| crystal | symmetry | case | observed | theory | remark | highest zone-center phonon [cm-1] |
|---|---|---|---|---|---|---|
| HfMoN2 | P-6m2 | - | - | MACE-MPA-0 (machine-learned potential) | doubtful: it relaxed to a cell whose proportions differ from the given one's by over 8%; without LO-TO splitting | 439 |
| hcp Cd | - | uniaxial [11-20] strain of +2.25% | - | DFT-r2SCAN | without LO-TO splitting | 90 |
| Ta2NbPO10 | Pm, monoclinic | - | - | PET-OMAD-S (machine-learned potential) | without LO-TO splitting | 1242 |
| NaHS | P21/m | +1.8% shear strain between [001] and [010] | - | DFT (LDA) | without LO-TO splitting | 2377 |
| A15 V3As | Pm-3n, cubic | (110)-plane biaxial strain: +1% | - | PET-OMat-S (machine-learned potential) | without LO-TO splitting | 267 |
| PbCdSeTe | R3m | - | - | DFT-r2SCAN | without LO-TO splitting | 133 |
| Ti2HfC3 | I4/mmm | - | - | MACE-MPA-0 (machine-learned potential) | without LO-TO splitting | 663 |
| MgHf | R-3m, rhombohedral | - | - | DFT-PBEsol | without LO-TO splitting | 230 |
| TaNbP2 | Pmc2_1, orthorhombic | - | - | PET-OMat-S (machine-learned potential) | without LO-TO splitting | 422 |
| W3TaSi8 | Immm, orthorhombic | - | - | PET-OMat-S (machine-learned potential) | without LO-TO splitting | 411 |
| Pb2HfZrO6 | I4mm, tetragonal | - | - | DFT-PBEsol | without LO-TO splitting | 815 |
| ScTaO4 | Pc, monoclinic | - | - | DFT (LDA) | without LO-TO splitting | 806 |
| Ru2Ir3Si10 | I4/mmm, tetragonal | - | - | PET-OMat-S (machine-learned potential) | without LO-TO splitting | 371 |
| Al2NP | P3m1, trigonal | - | - | PET-MAD-S 1.6 (machine-learned potential) | without LO-TO splitting | 667 |
| Ta3C2 | P6_3/mmc, hexagonal | - | - | PET-MAD-S 1.6 (machine-learned potential) | without LO-TO splitting | 672 |
| InOBr | Pmmn, orthorhombic | under uniaxial strain of +4.5% in the [010] direction, other dimensions fixed | - | PET-OMat-S+D3(BJ) (machine-learned potential) | without LO-TO splitting | 525 |
| TiWPtAl | P4mm, tetragonal | - | - | DFT-PBEsol | without LO-TO splitting | 333 |
| TiSiC2 | R3m, rhombohedral | under uniaxial strain of +1.6% in the [0001] direction, other dimensions fixed | - | PET-OMAD-S (machine-learned potential) | without LO-TO splitting | 723 |
| zinc-blende InSb | F-43m | - | highest zone-centre phonon = 179.6 cm⁻¹ (zincblende, 300 K, polarized micro-Raman) | r2SCAN+D3(BJ) | without LO-TO splitting | 179 |
| In4PAs3 | Cmm2 | +3.6% biaxial strain in the (100) plane | - | GFN1-xTB (tight binding) | without LO-TO splitting | 308 |
| NbTaC | R3m, rhombohedral | - | - | SevenNet-0 (machine-learned potential) | without LO-TO splitting | 564 |
| SiGe | P3m1, trigonal | uniaxial [0001] strain of +2% | Si0.5Ge0.5 (diamond-type random alloy, Fd-3m): highest zone-centre phonon = 490 cm⁻¹ (film, 300 K, Raman scattering) | DFT-PBEsol | without LO-TO splitting | 472 |
| InGaSSe | R3m, rhombohedral | - | - | PBE+D3 | without LO-TO splitting | 293 |
| ScLi2 | I4/mmm, tetragonal | - | - | PET-OMat-S (machine-learned potential) | without LO-TO splitting | 369 |
| ZrNCl | - | free-standing 2D crystal, uniaxial strain εyy = +1.5%, y in-plane and ⊥ shortest lattice vector | - | SevenNet-0 (machine-learned potential) | without LO-TO splitting | 531 |
| NaNO2 | Imm2, orthorhombic | uniaxial [001] strain of -0.8% | unstrained NaNO2 (ferroelectric, Imm2): highest zone-centre phonon = 1320 cm⁻¹ (298 K, A1 internal mode nu1, only TO modes listed) | DFT-PBEsol | without LO-TO splitting | 1344 |
| Ir6PtNi | P-6m2, hexagonal | - | - | MACE-MPA-0 (machine-learned potential) | without LO-TO splitting | 186 |
| LiNbO3 | Pm-3m | - | LiNbO3 (R-3): highest zone-centre phonon = 738 cm⁻¹ (powder, Raman scattering) | DFT-PBE | without LO-TO splitting | 535 |
| rock-salt ThN | - | - | - | DFT-r2SCAN | without LO-TO splitting | 357 |
| MgS | P63mc | - | MgS (Fm-3m): highest zone-centre phonon = 240 cm⁻¹ (infrared spectroscopy) | DFT-r2SCAN | without LO-TO splitting | 425 |
| RhCu | P-6m2 | - | - | DFT (LDA) | without LO-TO splitting | 273 |
| TaIrNi | Pnma, orthorhombic | - | - | DFT-PBEsol | without LO-TO splitting | 322 |